Simulation summary

Task: estimate the r²SCAN result for a 2D sheet of GaTe (under an in-plane biaxial strain of +3%).
Answer: lowest optical phonon at the zone centre (negative if imaginary) 46.18 cm⁻¹

Q: What does PBEsol give for AuLi$_2$P (space group P6$_3$/mmc, no. 194) (+2.4% equibiaxial strain in (0001), other strain components zero)?
A: The lowest optical phonon at the zone centre (negative if imaginary) is 32.01 cm⁻¹.

Task: estimate the MACE-MPA-0 (machine-learned potential) result for AlAs$_6$Ga$_7$Sb$_2$ (space group Pm, no. 6).
Answer: lowest optical phonon at the zone centre (negative if imaginary) 48.99 cm⁻¹

Q: What does rigid-ion Morse (force field) give for ordered Sn$_{0.5}$Ge$_{0.5}$O$_2$ (space group Cmmm, no. 65) (uniaxial [100] strain of +4.5%)?
A: The lowest optical phonon at the zone centre (negative if imaginary) is 184.7 cm⁻¹.

Task: estimate the PET-OMAD-S (machine-learned potential) result for Pt$_6$Si$_2$Ti (space group P-62m, no. 189).
Answer: lowest optical phonon at the zone centre (negative if imaginary) 14.88 cm⁻¹

Task: estimate the PBEsol result for parascandolaite (F$_3$KMg) ((001) biaxial strain, ε = +3%).
Answer: lowest optical phonon at the zone centre (negative if imaginary) 122.8 cm⁻¹, mean electronic relative permittivity 2.095, long-wavelength refractive index (mean over directions) 1.447 and birefringence (extraordinary less ordinary index) -0.005
Measurements on unstrained F3KMg (Pm-3m) find an electronic permittivity of 1.85 (single crystal, infrared reflectivity at room temperature) and a refractive index of 1.404 (powder, at 589 nm, grain immersion).

Q: What does rVV10 give for ordered HgS$_{0.5}$Se$_{0.5}$ (space group R-3m, no. 166)?
A: The lowest optical phonon at the zone centre (negative if imaginary) is -95.06 cm⁻¹.

Task: estimate the rev-vdW-DF2 result for CsSr$_4$ (space group R-3m, no. 166).
Answer: lowest optical phonon at the zone centre (negative if imaginary) 17.72 cm⁻¹

Task: estimate the SevenNet-0 (machine-learned potential) result for SrPbZrRuO6 (space group Pmmm).
Answer: lowest optical phonon at the zone centre (negative if imaginary) -198.6 cm⁻¹

Q: What does PBEsol give for GeO$_4$Ti (space group Cmmm, no. 65) (with the lattice vectors of SiGeO$_4$)?
A: The lowest optical phonon at the zone centre (negative if imaginary) is -127.1 cm⁻¹, the mean electronic relative permittivity is 5.583 and the long-wavelength refractive index (mean over directions) is 2.363.

Q: What does PW91 give for a sheet of MgBr2?
A: The lowest optical phonon at the zone centre (negative if imaginary) is 86.55 cm⁻¹.

Task: estimate the MACE-MPA-0 (machine-learned potential) result for ScAu2NiO4 (space group P-3m1) (remark: not the ground state).
Answer: lowest optical phonon at the zone centre (negative if imaginary) 62.34 cm⁻¹

Task: estimate the rev-vdW-DF2 result for MoS$_2$Se$_2$W (space group P-6m2, no. 187) ((0001) biaxial strain, ε = +2.4%).
Answer: lowest optical phonon at the zone centre (negative if imaginary) 24.38 cm⁻¹

Task: estimate the PBEsol result for ordered Al$_{0.75}$In$_{0.25}$ (space group I4/mmm, no. 139) ((001) biaxial strain, ε = +1%) (remark: doubtful: the k-mesh, or the interpolation on it, may be too coarse).
Answer: lowest optical phonon at the zone centre (negative if imaginary) 130.7 cm⁻¹

Task: estimate the LDA result for O$_6$SnSr$_2$Zr (space group I4/m, no. 87).
Answer: lowest optical phonon at the zone centre (negative if imaginary) -73.91 cm⁻¹

Q: What does MACE-MPA-0 (machine-learned potential) give for ordered Cd$_{0.5}$Zn$_{0.5}$Te (space group R3m, no. 160) ((0001) biaxial strain, ε = -2.25%)?
A: The lowest optical phonon at the zone centre (negative if imaginary) is 31.42 cm⁻¹.

Q: What does SevenNet-l3i5 (machine-learned potential) give for N$_2$ScY (space group P4/mmm, no. 123) (with the lattice vectors of ScInN$_2$)?
A: The lowest optical phonon at the zone centre (negative if imaginary) is 166.0 cm⁻¹.

Task: estimate the PBE+D3(BJ) result for wurtzite BN.
Answer: lowest optical phonon at the zone centre (negative if imaginary) 473.1 cm⁻¹ and mean electronic relative permittivity 4.608
Experiment gives BN (cubic, F-43m) an electronic permittivity of 4.5 (300 K).

Q: What does PBE give for CsCu3S2 (space group P-3m1) (-1.5% uniaxial strain along [1-100])?
A: The lowest optical phonon at the zone centre (negative if imaginary) is 51.44 cm⁻¹, the mean electronic relative permittivity is 4.752 and the long-wavelength refractive index (mean over directions) is 2.180.

Task: estimate the r²SCAN result for ordered Sn$_{0.2}$Si$_{0.8}$C (space group P3m1, no. 156) ((0001) biaxial strain, ε = -3.6%).
Answer: lowest optical phonon at the zone centre (negative if imaginary) 105.9 cm⁻¹

Q: What does PBEsol give for AlIr$_4$Mn$_3$ (space group Im-3m, no. 229)?
A: The lowest optical phonon at the zone centre (negative if imaginary) is 101.2 cm⁻¹.

Task: estimate the r²SCAN result for Na$_2$Zn (space group I4/mcm, no. 140) (remark: doubtful: it relaxed to a cell whose proportions differ from the given one's by over 8%).
Answer: lowest optical phonon at the zone centre (negative if imaginary) 57.09 cm⁻¹

Task: estimate the MACE-MPA-0 (machine-learned potential) result for GeO$_8$Si$_2$Zr (space group Imm2, no. 44).
Answer: lowest optical phonon at the zone centre (negative if imaginary) -205.7 cm⁻¹

Q: What does PBE give for rhombohedral Sb (space group R-3m, no. 166) (+1.5% strain along [0001], no Poisson relaxation)?
A: The lowest optical phonon at the zone centre (negative if imaginary) is 108.3 cm⁻¹.